Simulation summary

Crystal, Method, V/N [Å³/atom], observed
zincospiroffite (Zn2Te3O8), r²SCAN+rVV10, 14.4, volume = 14.82 Å³/atom (diffraction)